First-principles data

Crystal  Symmetry  System  Functional  Remark  Result  observed
Hf4CoNi3Ge4  No. 121  (001) in-plane biaxial strain of -1%  GAM  -  computed VBM–CBM gap 0.00 eV  -
In3B2SbAs4  Imm2  -3.6% uniaxial strain along [100], other dimensions held  DFT (r2SCAN)  -  mean NN distance 2.353 Å; shortest bond length from In to its first coordination sphere 2.545 Å; longest In–neighbour distance in the first coordination sphere 2.772 Å  -
Mn3Sn  No. 194  applied [0001]–[1-100] shear of +3.6%  DFT (r2SCAN)  -  mean density of states in a window of roughly ±0.2 eV centred on EF 0.794 states/eV per atom; spin polarisation in the vicinity of the Fermi level -53.38 %; largest local spin magnetic moment μ_spin 3.824 μB  unstrained Mn3Sn (P63/mmc): ordered moment = 3 μB (for Mn, by neutron diffraction)
IrAsTe  No. 31  -  hybrid DFT (HSE06)  -  computed Eg (direct) 1.871 eV  -
Sc8Ge4N  No. 166  under 5 GPa pressure  DFT-PBEsol  doubtful: the average over energy may be far from the value at the Fermi level itself, and can even change the other way  mean density of states in a window of roughly ±0.4 eV centred on EF 0.833 states/eV per atom  -
C8H18N2O4  C2/m  at 4 GPa  r2SCAN+D3(BJ)  -  electron effective mass 1.72 m₀  -
HfPtIn  No. 189  -  DFT (r2SCAN)  -  mean density of states in a window of roughly ±0.2 eV centred on EF 0.241 states/eV per atom  -
ordered TiV2Mo0.5W0.5Ge2  No. 8  -  DFT (r2SCAN)  -  average nearest-neighbor distance at the 12-coordinate Ge site 2.787 Å  -